Simulation summary

Ca3TeO6 [P21/c] / HSE06+D3 / formation energy -2.58 eV per atom
Zn15SnSi16As16P16 [C2], no spin / r²SCANh / formation energy -0.31 eV per atom
MgZn₂P₂ [P-3m1, trigonal] / r²SCAN+rVV10 / formation energy -0.48 eV per atom
InGa28Al3O48 [P1] / r²SCANh / formation energy -2.21 eV per atom
GeSiSe₃ [C2/m, monoclinic] / HSE06 hybrid DFT / formation energy -0.34 eV per atom
YMoB₄ [Pbam, orthorhombic] / r²SCAN+rVV10 / formation energy -0.69 eV per atom
AgCr₅S₈ [P2₁/m, monoclinic] / r2SCAN meta-GGA / formation energy -0.94 eV per atom
RuCd₃In₈Sn₄As₁₆ [I-4m2, tetragonal] / r²SCAN+rVV10 / formation energy -0.22 eV per atom
Pd₁₂GaBi₃ [P4/mmm, tetragonal] / r2SCAN meta-GGA / formation energy -0.29 eV per atom
BaZn [Pm-3m, cubic] / r2SCAN meta-GGA / formation energy -0.16 eV per atom
tetragonal PbTiO₃ [P4mm, tetragonal] / r²SCAN+rVV10 / formation energy -2.60 eV per atom [expt.: formation enthalpy = -1194 kJ/mol, or -2.476 eV/atom (298 K, Kubaschewski's thermochemical tables)]
Ho₄GeSi₃ [Pmm2, orthorhombic] / r2SCAN meta-GGA / formation energy -0.91 eV per atom